Calculated properties

Task: estimate the DFT (r2SCAN) result for monoclinic InLi5O4 (space group C2/m).
Answer: mean atomic volume 11 Å³/atom

Q: What does HISS+SOC give for trigonal Al2BaMgPd2 (space group P-3m1)?
A: The mean atomic volume is 22 Å³/atom.

Q: What does DFT (PBEsol) give for orthorhombic Cu2O3Sr (space group Pmmn)?
A: The mean atomic volume is 13 Å³/atom.

Q: What does r²SCAN+rVV10 give for orthorhombic C4O4Os (space group Ibam)?
A: The mean atomic volume is 15 Å³/atom.
As measured, C4O4Os (P21/c) has a volume of 15.84 Å³/atom (diffraction).

Q: What does PET-MAD-S 1.6 (machine-learned potential) give for orthorhombic LaSiZn (space group Pmmm)?
A: The mean atomic volume is 22 Å³/atom.

Q: What does vdW-DF-C09 give for cubic Cu3Si (space group Pm-3m)?
A: The mean atomic volume is 12 Å³/atom.

Q: What does OFR2 give for hexagonal SZr2 (space group P63/mmc) (+1.5% strain applied along the [0001] axis)?
A: The mean atomic volume is 20 Å³/atom.

Task: estimate the LC-ωPBE result for tetragonal ordered Mg0.5Cd0.25Zn0.25S (space group I-42m).
Answer: mean atomic volume 22 Å³/atom

Q: What does DFT (PBEsol) give for B4N2PAs (space group P3m1)?
A: The mean atomic volume is 9 Å³/atom.

Q: What does DFT (r2SCAN) give for ScTiRu (space group P-62m)?
A: The mean atomic volume is 18 Å³/atom.

Task: estimate the HISS result for monoclinic Pb3S4Sn (space group C2/m).
Answer: mean atomic volume 26 Å³/atom

Task: estimate the DFT (r2SCAN) result for rhombohedral AsNaTe2Zr2 (space group R-3m).
Answer: mean atomic volume 25 Å³/atom

Task: estimate the PET-OMat-S+D3(BJ) (machine-learned potential) result for HfZrTiS6 (space group P3m1) (+0.75% uniaxial strain along [11-20]).
Answer: mean atomic volume 21 Å³/atom

Task: estimate the PET-OMAD-S (machine-learned potential) result for Y2ScRh3Ni3In3 (space group Imm2) (+0.5% biaxial strain in the (010) plane).
Answer: mean atomic volume 17 Å³/atom

Task: estimate the PET-OMat-S+D3(BJ) (machine-learned potential) result for rhombohedral ordered Hg0.2Zn0.8Se0.4Te0.6 (space group R3m) (+2.4% strain applied along the [11-20] axis).
Answer: mean atomic volume 27 Å³/atom

Task: estimate the hybrid DFT (HSE06) result for tetragonal B2FeIrSr (space group I-4m2) (remark: doubtful).
Answer: mean atomic volume 16 Å³/atom

Q: What does Stillinger-Weber (force field) give for Cd5Zn3Se4Te4 (space group R3m)?
A: The mean atomic volume is 29 Å³/atom.

Q: What does DFT (PBEsol) give for trigonal Al3PdRh2 (space group P-3m1)?
A: The mean atomic volume is 13 Å³/atom.

Q: What does DFT (PBEsol) give for tetragonal AgAu3Ca2In2 (space group P-4m2)?
A: The mean atomic volume is 21 Å³/atom.

Q: What does r²SCAN+rVV10 give for trigonal Se2Te4W3 (space group P3m1)?
A: The mean atomic volume is 25 Å³/atom.

Q: What does PET-MAD-S 1.6 (machine-learned potential) give for tetragonal Br2Cl2CsGeRb (space group I4mm)?
A: The mean atomic volume is 36 Å³/atom.

Task: estimate the BEEF-vdW result for orthorhombic PbTi5 (space group Cmmm).
Answer: mean atomic volume 18 Å³/atom

Q: What does HISS give for orthorhombic AlGa2Ir2NiTi3 (space group Amm2)?
A: The mean atomic volume is 14 Å³/atom.

Task: estimate the DFT (PBEsol) result for orthorhombic B4GaP4Sb (space group Imm2).
Answer: mean atomic volume 14 Å³/atom